Sn2SbS2I3 (Cmcm): calculated and measured properties

Density. Calculations give 5.533 g/cm³ with rev-vdW-DF2. In the lab it is 5.44 g/cm³ (orthorhombic, X-ray density).

Band gap. Calculations give 0.57 eV with LDA and 0.65 eV with rev-vdW-DF2. In the lab it is 1.65 eV (orthorhombic), 1.5 eV (orthorhombic) and 1.64 eV (powder, diffuse reflectance).